{"compound": "cubic yttrium nickel antimonide YNiSb", "space_group": "F-43m", "measured": "volume = 20.96 Å³/atom (diffraction)", "method": "vdW-DF3-opt2", "volume [Å³/atom]": 21.0}
{"compound": "monoclinic chromium(III) chloride", "measured": "CrCl3 (P3212): volume = 22.60 Å³/atom (diffraction)", "method": "GGA-PBE", "volume [Å³/atom]": 26.8}